Calculated properties

| compound | space group | functional | remark | formation energy from the elements [eV per atom] | expt. |
|---|---|---|---|---|---|
| GeSiO4 | P21/c | MS2 | doubtful: it includes the strain energy of another functional's geometry | -2.29 | - |
| w-boron nitride | - | vdW-DF2 | doubtful: it includes the strain energy of another functional's geometry | -1.34 | formation enthalpy -263.2 kJ/mol (powder, 298.15 K, fluorine bomb calorimetry) |
| Ga4CO4 | Cmc21 | MACE-MPA-0 (machine-learned potential) | - | -1.40 | - |
| ordered CdTe0.75Se0.25 | P63mc | PBE | - | -0.50 | - |